TiCuB (space group Cmcm) by DFT-r2SCAN => volume 10.8 Å³/atom
Mo2Ag2Cu (space group I4mm), at 12 GPa by PET-OMat-S (machine-learned potential) => volume 14.5 Å³/atom
GaVO4 (space group I-4), at 6 GPa by DFT-r2SCAN => volume 12.7 Å³/atom
NbAs (niobium monoarsenide) (space group P4/nmm) by HISS => volume 17.0 Å³/atom; vs lab value: NbAs (I41md): volume = 17.39 Å³/atom (diffraction)
Ag₆In (space group C2/m) by PET-OMAD-S (machine-learned potential) => volume 17.2 Å³/atom
Na₂InNbO₄ (space group I4̄2m) by MACE-MPA-0 (machine-learned potential) (remark: doubtful: it relaxed to a cell whose proportions differ from the given one's by over 8%) => volume 18.1 Å³/atom
Cs₃TaTe₂Po₂ (space group Fmm2) by optB88-vdW => volume 49.7 Å³/atom
Sn₃SSeTe (space group I4mm) by r²SCAN+SOC => volume 28.8 Å³/atom
MgCd₂Zn₄O₇ (space group Cm), -1% (001) biaxial strain by DFT-HSE06 => volume 10.6 Å³/atom
Pt₄Ge (space group Cmmm) by DFT-r2SCAN => volume 16.1 Å³/atom
LiAlO₂ (lithium aluminium oxide) (space group I4₁/amd) by DFT-PBEsol => volume 7.8 Å³/atom; vs lab value: LiAlO2 (P41212): volume = 10.43 Å³/atom (345 K, diffraction)
Al₂CO (aluminium monoxycarbide) (space group I4̄2d) by DFT-PBEsol => volume 11.2 Å³/atom